DFT-PBEsol predicts that Mo2IrCo5 [Amm2] has a density of states N(E) averaged over approximately EF ± 0.2 eV of 0.843 states/eV per atom, a spin polarisation near the Fermi level of 4.51 % and a max. atomic spin moment ms of 0.552 μ_B.
WC gives TaCa₂O₃ [Immm] a density of states N(E) averaged over approximately EF ± 0.2 eV of 0.405 states/eV per atom.
DFT-PBEsol predicts that Zr₂GeSb₃ [P-4m2] has a density of states N(E) averaged over approximately EF ± 0.2 eV of 0.349 states/eV per atom, a Voigt–Reuss–Hill shear modulus of 61.34 GPa, a Young's modulus E in the Hill approximation of 153.0 GPa, an elastic stiffness c11 of 168.8 GPa, an elastic stiffness c12 of 77.99 GPa and an elastic stiffness c13 of 52.13 GPa.
DFT-HSE06 predicts that Ni3Sn4 [C2/m] (-3.6% uniaxial strain along [100]) (remark: doubtful: the average over energy may be far from the value at the Fermi level itself, and can even change the other way) has a density of states N(E) averaged over approximately EF ± 0.2 eV of 0.314 states/eV per atom.
SCAN gives YNiAlGa [Cmc21] a density of states N(E) averaged over approximately EF ± 0.2 eV of 0.386 states/eV per atom.
DFT-PBEsol gives Pd₂Ge [P6₃/mmc] a density of states N(E) averaged over approximately EF ± 0.2 eV of 0.521 states/eV per atom.
DFT-r2SCAN predicts that HgIr₇ [Fm-3m] (-1.5% biaxial (111) strain at constant perpendicular cell length) has a density of states N(E) averaged over approximately EF ± 0.2 eV of 0.928 states/eV per atom, an E_strain of 17.30 meV atom⁻¹ and a mean in-plane stress σ∥ (positive = tensile) of -12.89 GPa.
DFT-r2SCAN predicts that NbV₃ [Cmcm] has a density of states N(E) averaged over approximately EF ± 0.2 eV of 1.552 states/eV per atom.
SOGGA11 predicts that Nb2NiPt [Pmm2] (at 2 GPa) has a density of states N(E) averaged over approximately EF ± 0.2 eV of 1.027 states/eV per atom and an average Fermi velocity of 3.227 10⁵ m/s.
DFT-r2SCAN gives Ga₂ZnCuY₄ [R-3m] (at the lattice parameters of Sc₄CuZnGa₂) a density of states N(E) averaged over approximately EF ± 0.2 eV of 0.725 states/eV per atom.
r2SCAN+rVV10 predicts that WFeS₂Se₂ [C2/m] (at the lattice parameters of SnWS₂Se₂) has a density of states N(E) averaged over approximately EF ± 0.2 eV of 0.591 states/eV per atom and a max. atomic spin moment ms of 3.567 μ_B.
DFT-PBEsol predicts that PtFe₃ [Cmmm] (at the lattice parameters of Fe₃Ni) has a density of states N(E) averaged over approximately EF ± 0.2 eV of 1.006 states/eV per atom, an average Fermi velocity of 3.580 10⁵ m/s, a spin polarisation near the Fermi level of 7.57 %, a max. atomic spin moment ms of 2.187 μ_B and an element-resolved orbital moment for the most magnetic element of 0.045 μ_B. When unstrained PtFe3 (ordered fcc, Pm-3m) is measured, the ordered moment is 2.7 μB (for Fe).
v2-sregTM predicts that VTe₂ [P-3m1] has a density of states N(E) averaged over approximately EF ± 0.2 eV of 0.755 states/eV per atom, an average Fermi velocity of 2.146 10⁵ m/s, a spin polarisation near the Fermi level of 75.99 % and a max. atomic spin moment ms of 1.367 μ_B.
DFT (LDA) predicts that ZnRu₄Ni₂Hf [Amm2] has a density of states N(E) averaged over approximately EF ± 0.2 eV of 0.928 states/eV per atom.
DFT-r2SCAN gives Y3Ni2MnAl3 [P-62m] a density of states N(E) averaged over approximately EF ± 0.2 eV of 0.622 states/eV per atom, a spin polarisation near the Fermi level of 19.26 % and a max. atomic spin moment ms of 3.167 μ_B.
optB86b-vdW gives Ga₄Pt₅Mn [P4/mmm] a density of states N(E) averaged over approximately EF ± 0.2 eV of 0.358 states/eV per atom, a spin polarisation near the Fermi level of -3.58 % and a max. atomic spin moment ms of 3.691 μ_B.
MS-B86bl predicts that MnGe2 [I4/mmm] has a density of states N(E) averaged over approximately EF ± 0.2 eV of 0.264 states/eV per atom, an average Fermi velocity of 4.664 10⁵ m/s, a spin polarisation near the Fermi level of 69.59 % and a max. atomic spin moment ms of 1.168 μ_B.
DFT-PBEsol predicts that L12 AlNi₃ (uniaxial strain ε = +1.6% along [111]) has a density of states N(E) averaged over approximately EF ± 0.2 eV of 0.903 states/eV per atom, an average Fermi velocity of 2.363 10⁵ m/s, a spin polarisation near the Fermi level of -38.46 %, a max. atomic spin moment ms of 0.255 μ_B, an E_strain of 2.995 meV atom⁻¹ and a σ (uniaxial, tension positive) of 5.436 GPa. In experiments on unstrained AlNi3 (cubic Cu3Au type (L1_2), Pm-3m), the ordered moment is 0.075 μB (for Ni, magnetisation).
rev-vdW-DF2 predicts that Ti₂ZrSe₆ [C2/m] has a density of states N(E) averaged over approximately EF ± 0.2 eV of 0.243 states/eV per atom.
PBEsol+SOC predicts that B2 FeCo [Pm-3m] (uniaxial strain ε = -0.8% along [001]) has a density of states N(E) averaged over approximately EF ± 0.2 eV of 0.825 states/eV per atom, a max. atomic spin moment ms of 2.707 μ_B and a maximum on-site orbital magnetic moment (absolute value) of 0.066 μ_B. Experiment gives unstrained FeCo (Pm-3m) an ordered moment of 2.9 μB (for Fe, ordered alloy, neutron diffraction and magnetometer).
r2SCAN+D3(BJ) predicts that VTiNbS6 [R3] has a density of states N(E) averaged over approximately EF ± 0.2 eV of 0.392 states/eV per atom, a spin polarisation near the Fermi level of 58.29 % and a max. atomic spin moment ms of 1.375 μ_B.
DFT-HSE06 gives ordered Ta₀.₅Nb₀.₅Zn₃ [P4/mmm] a density of states N(E) averaged over approximately EF ± 0.2 eV of 0.277 states/eV per atom.
optB86b-vdW gives VHfSeTe₃ [Pm] (at the lattice parameters of HfNbSeTe₃) a density of states N(E) averaged over approximately EF ± 0.2 eV of 0.515 states/eV per atom, a spin polarisation near the Fermi level of 63.71 % and a max. atomic spin moment ms of 1.426 μ_B.
DFT-PBEsol predicts that rutile-type PdF₂ (TiO2 (rutile) type input geometry) has a density of states N(E) averaged over approximately EF ± 0.2 eV of 0.785 states/eV per atom.
DFT (LDA) gives Ni₂Au₂Co [I4mm] a density of states N(E) averaged over approximately EF ± 0.2 eV of 1.066 states/eV per atom, a spin polarisation near the Fermi level of -56.24 % and a max. atomic spin moment ms of 1.674 μ_B.
DFT-HSE06 predicts that IrCo5 [P-62m] (remark: doubtful: it relaxed to a cell whose proportions differ from the given one's by over 8%) has a density of states N(E) averaged over approximately EF ± 0.2 eV of 0.448 states/eV per atom, a spin polarisation near the Fermi level of -45.40 % and a max. atomic spin moment ms of 2.123 μ_B.
DFT-PBEsol predicts that Cu₃Ag₂ [R-3m] has a density of states N(E) averaged over approximately EF ± 0.2 eV of 0.292 states/eV per atom, a Voigt–Reuss–Hill shear modulus of 40.42 GPa, a Young's modulus E in the Hill approximation of 110.7 GPa, an elastic stiffness c11 of 206.7 GPa, an elastic stiffness c12 of 114.8 GPa and an elastic stiffness c13 of 99.93 GPa.
rMS-RPBEl gives InPd₂Sr [Pmma] (biaxial ε∥ = +2%, (001) plane) a density of states N(E) averaged over approximately EF ± 0.2 eV of 0.410 states/eV per atom.
DFT (LDA) gives Cu₅NiPt₄ [P4/mmm] (biaxial ε∥ = +1%, (001) plane) (remark: doubtful) a density of states N(E) averaged over approximately EF ± 0.2 eV of 1.149 states/eV per atom and a max. atomic spin moment ms of 0.000 μ_B.
DFT-PBEsol gives NbW8 [I4/mmm] a density of states N(E) averaged over approximately EF ± 0.2 eV of 0.406 states/eV per atom.
rev-vdW-DF2 predicts that Cu2MoBr6 [R-3] has a density of states N(E) averaged over approximately EF ± 0.2 eV of 0.497 states/eV per atom, a spin polarisation near the Fermi level of 99.53 % and a max. atomic spin moment ms of 1.773 μ_B.
DFT-PBEsol predicts that PuPt2Si2 [P4/nmm] (+1.5% biaxial strain in the (001) plane) (remark: not the ground state) has a density of states N(E) averaged over approximately EF ± 0.2 eV of 2.232 states/eV per atom, a spin polarisation near the Fermi level of 79.89 %, a max. atomic spin moment ms of 4.948 μ_B, an E_strain of 4.006 meV atom⁻¹ and a mean in-plane stress σ∥ (positive = tensile) of 2.458 GPa.